K2Ti(IO3)6 (R-3): theory against experiment

Density. Calculations give 4.66 g/cm³ with DFT (r2SCAN). In the lab it is 4.69 g/cm³ (calculated from X-ray cell, X-ray diffraction).

Volume. Calculations give 15.51 Å³/atom with DFT (r2SCAN). In the lab it is 15.42 Å³/atom (296 K, diffraction).